First-principles data

AgIn2Sn2 in Fmm2, at 2 GPa
functional: GGA-PBEsol
unit cell dimension a: 3.521 Å
unit-cell parameter b: 5.247 Å
cell length c: 25.14 Å
D_calc: 8.223 g cm⁻³
avg. NN distance r_NN: 2.975 Å
min. Ag–1NN distance: 2.840 Å

orthorhombic VMnGa5 in No. 65
functional: GGA-PBE
unit cell dimension a: 12.60 Å
unit-cell parameter b: 12.60 Å
cell length c: 2.692 Å

rhombohedral Hg2NF in No. 160
functional: GGA-PBE
unit cell dimension a: 3.832 Å
cell length c: 19.18 Å
D_calc: 8.869 g cm⁻³
avg. NN distance r_NN: 2.270 Å

Lu6Fe2In in Immm
functional: GGA-PBE
unit cell dimension a: 9.288 Å
unit-cell parameter b: 9.396 Å
cell length c: 9.802 Å

wurtzite InSb, +0.8% uniaxial strain parallel to [1-100]
functional: GGA-PBE
unit cell dimension a: 4.705 Å
cell length c: 7.691 Å
D_calc: 5.359 g cm⁻³
avg. NN distance r_NN: 2.873 Å
min. Sb–1NN distance: 2.873 Å
maximum distance from Sb to its first-shell neighbors: 2.882 Å
measured: InSb (P63mc): a = 4.571, c = 7.522 Å (nanostructure, X-ray diffraction); unstrained InSb (F-43m): density = 5.775 g/cm³ (298 K)

MgZnO2 in R3m, -4.5% biaxial strain in the (0001) plane
functional: GGA-PBE
unit cell dimension a: 3.123 Å
cell length c: 16.41 Å
D_calc: 4.372 g cm⁻³
avg. NN distance r_NN: 1.955 Å
min. Zn–1NN distance: 1.975 Å
maximum distance from Zn to its first-shell neighbors: 1.979 Å

monoclinic Ge4SSeTe2 in No. 12
functional: DFT-LDA
unit cell dimension a: 13.17 Å
unit-cell parameter b: 3.997 Å
cell length c: 6.925 Å
D_calc: 6.077 g cm⁻³
avg. NN distance r_NN: 2.762 Å
conventional unit cell angle β: 100.1 degrees

1T-TiS2 in P-3m1
functional: r2SCAN+rVV10
unit cell dimension a: 3.412 Å
cell length c: 5.726 Å
D_calc: 3.221 g cm⁻³
avg. NN distance r_NN: 2.420 Å
min. S–1NN distance: 2.420 Å
maximum distance from S to its first-shell neighbors: 2.420 Å
measured: a = 3.405, c = 5.69 Å (octahedral), density = 3.22 g/cm³ (hexagonal)

trigonal LaYO3 in No. 156
functional: GGA-PBE
unit cell dimension a: 3.812 Å
cell length c: 6.047 Å
D_calc: 6.018 g cm⁻³
avg. NN distance r_NN: 2.333 Å

monoclinic HgZnGaSb2 in No. 10
functional: GGA-PBE
unit cell dimension a: 4.440 Å
unit-cell parameter b: 4.241 Å
cell length c: 7.402 Å
D_calc: 7.209 g cm⁻³
avg. NN distance r_NN: 2.880 Å
conventional unit cell angle β: 106.8 degrees

trigonal InGaN2 in No. 156, biaxially strained by +1.5% in the (11-20) plane
functional: GGA-PBE
unit cell dimension a: 3.428 Å
cell length c: 5.645 Å
D_calc: 6.223 g cm⁻³
avg. NN distance r_NN: 2.030 Å
min. Ga–1NN distance: 1.964 Å
maximum distance from Ga to its first-shell neighbors: 2.078 Å

monoclinic Ge3Si5C4 in No. 6, biaxially strained by +0.8% in the (100) plane
functional: r2SCAN meta-GGA
unit cell dimension a: 4.840 Å
unit-cell parameter b: 3.025 Å
cell length c: 11.27 Å
D_calc: 4.094 g cm⁻³
avg. NN distance r_NN: 1.939 Å
min. Si–1NN distance: 1.845 Å

trigonal GaAl5N4As2 in No. 156, biaxially strained by -1.5% in the (0001) plane
functional: GGA-PBE
unit cell dimension a: 3.348 Å
cell length c: 17.38 Å
D_calc: 4.041 g cm⁻³
avg. NN distance r_NN: 2.006 Å
min. As–1NN distance: 2.323 Å
maximum distance from As to its first-shell neighbors: 2.490 Å

monoclinic MgZn2O3 in No. 8, biaxially strained by +2% in the (010) plane
functional: GGA-PBE
unit cell dimension a: 12.18 Å
unit-cell parameter b: 3.236 Å
cell length c: 7.900 Å
D_calc: 4.469 g cm⁻³
avg. NN distance r_NN: 2.007 Å
min. O–1NN distance: 1.989 Å

orthorhombic CrB4 in No. 71
functional: GGA-PBEsol
unit cell dimension a: 2.830 Å
unit-cell parameter b: 4.713 Å
cell length c: 5.467 Å
D_calc: 4.338 g cm⁻³
avg. NN distance r_NN: 1.796 Å
min. B–1NN distance: 1.724 Å
measured: a = 2.872, b = 4.748, c = 5.486 Å (293 K, diffraction, on the paper's own axes); CrB4 (orthorhombic, Pnnm): density = 4.25 g/cm³

CuAsF4 in Cmmm, at 12 GPa
functional: GGA-PBEsol
unit cell dimension a: 6.429 Å
unit-cell parameter b: 6.405 Å
cell length c: 3.439 Å
D_calc: 5.029 g cm⁻³
avg. NN distance r_NN: 1.963 Å
mean bond length between the As site and its 6 nearest neighbours: 2.068 Å